{"formula": "rhombohedral Sb", "sg": "R-3m", "case": "under uniaxial strain of +1% in the [11-20] direction", "xc": "PBE", "lattice constant a [Å]": 4.377, "lattice constant c [Å]": 11.45, "density [g/cm³]": 6.343, "mean distance to the nearest neighbour [Å]": 2.949, "shortest distance from Sb to its first shell of neighbours [Å]": 2.949, "longest distance from Sb to its first shell of neighbours [Å]": 2.963, "experiment": "unstrained Sb (A7, R-3m): a = 4.301, c = 11.222 Å; unstrained Sb (R-3m): density 6.7 g/cm³ (cast)"}
{"formula": "VWSSe3", "sg": "P3m1", "case": "+1% biaxial strain in the (0001) plane", "xc": "PBE+D3(BJ)", "lattice constant a [Å]": 3.279, "lattice constant c [Å]": 12.37, "density [g/cm³]": 7.264, "mean distance to the nearest neighbour [Å]": 2.471, "shortest distance from S to its first shell of neighbours [Å]": 2.424, "longest distance from S to its first shell of neighbours [Å]": 2.424}
{"formula": "LaSm", "sg": "R-3m", "case": "under uniaxial strain of +0.75% in the [1-100] direction", "xc": "PBE", "lattice constant a [Å]": 3.751, "lattice constant c [Å]": 18.45, "density [g/cm³]": 6.441, "mean distance to the nearest neighbour [Å]": 3.724, "shortest distance from Sm to its first shell of neighbours [Å]": 3.724, "longest distance from Sm to its first shell of neighbours [Å]": 3.760}
{"formula": "GaIn5Te2Se4", "sg": "P3m1", "xc": "PBE+D3(BJ)", "lattice constant a [Å]": 4.094, "lattice constant c [Å]": 25.02, "density [g/cm³]": 5.556, "mean distance to the nearest neighbour [Å]": 2.697, "shortest distance from Ga to its first shell of neighbours [Å]": 2.580, "longest distance from Ga to its first shell of neighbours [Å]": 2.635}
{"formula": "TaScO4", "sg": "Pc", "xc": "r2SCAN", "lattice constant a [Å]": 5.037, "lattice constant b [Å]": 5.083, "lattice constant c [Å]": 5.180, "density [g/cm³]": 7.351, "mean distance to the nearest neighbour [Å]": 1.996, "β of the conventional cell [°]": 99.04}
{"formula": "NbCrHfN3", "sg": "Imm2", "case": "at 16 GPa", "xc": "PBEsol", "lattice constant a [Å]": 3.020, "lattice constant b [Å]": 4.300, "lattice constant c [Å]": 9.001, "density [g/cm³]": 10.38, "mean distance to the nearest neighbour [Å]": 2.084, "mean distance from the Cr site to its 6 nearest neighbours [Å]": 2.090}
{"formula": "Ga3Pt5", "sg": "Cmmm", "case": "at 5 GPa", "xc": "PBE", "lattice constant a [Å]": 7.485, "lattice constant b [Å]": 8.017, "lattice constant c [Å]": 3.968, "density [g/cm³]": 16.52, "mean distance to the nearest neighbour [Å]": 2.617, "shortest distance from Pt to its first shell of neighbours [Å]": 2.524, "experiment": "Ga3Pt5 (Cmmm): a = 7.44, b = 8.031, c = 3.948 Å (diffraction, on the paper's own axes)"}
{"formula": "SnIn3Pt2", "sg": "R3m", "xc": "PBE", "lattice constant a [Å]": 4.594, "lattice constant c [Å]": 22.48, "density [g/cm³]": 10.34, "mean distance to the nearest neighbour [Å]": 2.802}
{"formula": "β-Ge3N4", "case": "under biaxial strain of +1% in the (0001) plane", "xc": "PBEsol", "lattice constant a [Å]": 8.175, "lattice constant c [Å]": 3.084, "density [g/cm³]": 5.098, "mean distance to the nearest neighbour [Å]": 1.853, "shortest distance from N to its first shell of neighbours [Å]": 1.853, "longest distance from N to its first shell of neighbours [Å]": 1.870, "experiment": "unstrained Ge3N4 (phase not stated): density 5.25 g/cm³ (300 K); unstrained Ge3N4 (β, P63/m): a = 8.038, c = 3.074 Å"}
{"formula": "cubic perovskite CdCsCl3", "xc": "PBE", "lattice constant a [Å]": 5.315, "density [g/cm³]": 3.889, "mean distance to the nearest neighbour [Å]": 2.878, "experiment": "a = 5.2 Å (diffraction); CdCsCl3 (P63/mmc): density 3.96 g/cm³ (single crystal, measured density)"}
{"formula": "TiRuNi2Si8", "sg": "Cmmm", "case": "at 12 GPa", "xc": "PBEsol", "lattice constant a [Å]": 6.819, "lattice constant b [Å]": 12.90, "lattice constant c [Å]": 3.609, "density [g/cm³]": 5.137, "mean distance to the nearest neighbour [Å]": 2.316}
{"formula": "Co3Y", "sg": "R-3m", "case": "under biaxial strain of -2.4% in the (0001) plane", "xc": "PBEsol", "lattice constant a [Å]": 4.769, "lattice constant c [Å]": 24.52, "density [g/cm³]": 8.222, "mean distance to the nearest neighbour [Å]": 2.493, "shortest distance from Y to its first shell of neighbours [Å]": 2.754, "longest distance from Y to its first shell of neighbours [Å]": 3.413, "experiment": "unstrained Co3Y (PuNi3 type, R-3m): a = 5.004, c = 24.36 Å (powder, Debye-Scherrer X-ray diffraction)"}
{"formula": "delafossite TaAgN2", "sg": "R-3m", "xc": "r2SCAN", "lattice constant a [Å]": 3.142, "lattice constant c [Å]": 18.90, "density [g/cm³]": 9.764, "mean distance to the nearest neighbour [Å]": 2.098, "shortest distance from Ag to its first shell of neighbours [Å]": 2.098, "longest distance from Ag to its first shell of neighbours [Å]": 2.098, "experiment": "a = 3.141, c = 18.81 Å (powder)"}
{"formula": "Ga2In2Se3Te", "sg": "P3m1", "xc": "r2SCAN+D3(BJ)", "lattice constant a [Å]": 3.964, "lattice constant c [Å]": 33.44, "density [g/cm³]": 5.355, "mean distance to the nearest neighbour [Å]": 2.584}
{"formula": "η2-CuAl", "sg": "C2/m", "case": "relaxed from P-1", "xc": "PBEsol", "lattice constant a [Å]": 11.95, "lattice constant b [Å]": 4.066, "lattice constant c [Å]": 6.840, "density [g/cm³]": 5.511, "mean distance to the nearest neighbour [Å]": 2.445, "β of the conventional cell [°]": 124.9, "experiment": "density 5.31 g/cm³ (η)"}
{"formula": "Mo5W3N8", "sg": "Cm", "case": "under biaxial strain of -1% in the (001) plane", "xc": "PBEsol", "lattice constant a [Å]": 9.751, "lattice constant b [Å]": 5.619, "lattice constant c [Å]": 5.704, "density [g/cm³]": 12.15, "mean distance to the nearest neighbour [Å]": 2.135, "shortest distance from W to its first shell of neighbours [Å]": 2.112}
{"formula": "Zn3Mg2O5", "sg": "Imm2", "case": "under uniaxial strain of -3% in the [100] direction", "xc": "PBEsol", "lattice constant a [Å]": 3.146, "lattice constant b [Å]": 16.10, "lattice constant c [Å]": 4.634, "density [g/cm³]": 4.595, "mean distance to the nearest neighbour [Å]": 1.963, "shortest distance from O to its first shell of neighbours [Å]": 1.955}
{"formula": "MgCd2Zn2Te5", "sg": "Imm2", "case": "+2% biaxial strain in the (001) plane", "xc": "PBEsol", "lattice constant a [Å]": 4.536, "lattice constant b [Å]": 4.542, "lattice constant c [Å]": 30.95, "density [g/cm³]": 5.302, "mean distance to the nearest neighbour [Å]": 2.720, "shortest distance from Mg to its first shell of neighbours [Å]": 2.779}
{"formula": "Bi2FeAlO6", "sg": "P4/mmm", "case": "at 3 GPa", "xc": "PBEsol", "lattice constant a [Å]": 3.741, "lattice constant c [Å]": 7.550, "density [g/cm³]": 9.380, "mean distance to the nearest neighbour [Å]": 2.026, "shortest distance from O to its first shell of neighbours [Å]": 1.870, "longest distance from O to its first shell of neighbours [Å]": 1.899}
{"formula": "InLiOTe", "sg": "Pmm2", "case": "under biaxial strain of -1.6% in the (001) plane", "xc": "LDA", "lattice constant a [Å]": 3.648, "lattice constant b [Å]": 3.997, "lattice constant c [Å]": 5.504, "density [g/cm³]": 5.490, "mean distance to the nearest neighbour [Å]": 2.247, "shortest distance from O to its first shell of neighbours [Å]": 2.078}
{"formula": "C15 CaPt2", "sg": "Fd-3m", "case": "at 1.5 GPa", "xc": "PBE", "lattice constant a [Å]": 7.682, "density [g/cm³]": 12.61, "mean distance to the nearest neighbour [Å]": 2.872, "mean distance from the Pt site to its 6 nearest neighbours [Å]": 2.716, "experiment": "CaPt2 (Cu2Mg type, Fd-3m) at ambient pressure: a = 7.598 Å"}
{"formula": "BiPt2", "sg": "P4/nmm", "xc": "PBE", "lattice constant a [Å]": 4.016, "lattice constant c [Å]": 7.460, "density [g/cm³]": 16.54, "mean distance to the nearest neighbour [Å]": 2.830, "shortest distance from Pt to its first shell of neighbours [Å]": 2.791, "longest distance from Pt to its first shell of neighbours [Å]": 2.951}
{"formula": "PNbS4", "sg": "I-4", "case": "under biaxial strain of +2% in the (001) plane", "xc": "PBEsol", "lattice constant a [Å]": 5.700, "lattice constant c [Å]": 9.262, "density [g/cm³]": 2.783, "mean distance to the nearest neighbour [Å]": 2.164, "shortest distance from P to its first shell of neighbours [Å]": 2.134, "longest distance from P to its first shell of neighbours [Å]": 2.134}
{"formula": "GaIn2ScO6", "sg": "R3", "xc": "PBE", "lattice constant a [Å]": 5.394, "lattice constant c [Å]": 14.44, "density [g/cm³]": 6.029, "mean distance to the nearest neighbour [Å]": 2.054}
{"formula": "W4S3Se5", "sg": "Cm", "case": "+1.5% biaxial strain in the (100) plane", "xc": "PBE+D3(BJ)", "lattice constant a [Å]": 25.61, "lattice constant b [Å]": 3.280, "lattice constant c [Å]": 5.679, "density [g/cm³]": 8.755, "mean distance to the nearest neighbour [Å]": 2.471, "shortest distance from Se to its first shell of neighbours [Å]": 2.538}
{"formula": "La2Mn7As4", "sg": "Pmn21", "xc": "PBE", "lattice constant a [Å]": 3.869, "lattice constant b [Å]": 9.968, "lattice constant c [Å]": 11.25}
{"formula": "HgCdPCl", "sg": "Pmm2", "case": "under biaxial strain of +2.4% in the (010) plane", "xc": "PBE", "lattice constant a [Å]": 4.478, "lattice constant b [Å]": 4.630, "lattice constant c [Å]": 5.939, "density [g/cm³]": 5.118, "mean distance to the nearest neighbour [Å]": 2.546, "shortest distance from Hg to its first shell of neighbours [Å]": 2.438}
{"formula": "hcp Pd", "xc": "PBEsol", "lattice constant a [Å]": 2.720, "lattice constant c [Å]": 4.559, "density [g/cm³]": 12.10, "mean distance to the nearest neighbour [Å]": 2.720, "shortest distance from Pd to its first shell of neighbours [Å]": 2.720, "longest distance from Pd to its first shell of neighbours [Å]": 2.768, "experiment": "Pd (fcc, Fm-3m): density 12.03 g/cm³ (298 K)"}
{"formula": "NiAlRu2", "sg": "P2/m", "case": "at 5 GPa", "xc": "PBEsol", "lattice constant a [Å]": 4.468, "lattice constant b [Å]": 2.689, "lattice constant c [Å]": 4.373, "density [g/cm³]": 9.529, "mean distance to the nearest neighbour [Å]": 2.567, "mean distance from the Al site to its 12 nearest neighbours [Å]": 2.609}
{"formula": "Ga3InSe4", "sg": "Cm", "case": "under uniaxial strain of +0.75% in the [100] direction", "xc": "PBE+D3(BJ)", "lattice constant a [Å]": 16.39, "lattice constant b [Å]": 3.834, "lattice constant c [Å]": 6.652, "density [g/cm³]": 5.136, "mean distance to the nearest neighbour [Å]": 2.498, "shortest distance from In to its first shell of neighbours [Å]": 2.589}
{"formula": "Cd6SeTe5", "sg": "P3m1", "xc": "PBEsol", "lattice constant a [Å]": 4.530, "lattice constant c [Å]": 22.17, "density [g/cm³]": 5.863, "mean distance to the nearest neighbour [Å]": 2.757}
{"formula": "NiCo2Fe", "sg": "Cmmm", "case": "under biaxial strain of -1% in the (001) plane", "xc": "PBE", "lattice constant a [Å]": 4.945, "lattice constant b [Å]": 7.065, "lattice constant c [Å]": 2.510, "density [g/cm³]": 8.803, "mean distance to the nearest neighbour [Å]": 2.472, "shortest distance from Fe to its first shell of neighbours [Å]": 2.472}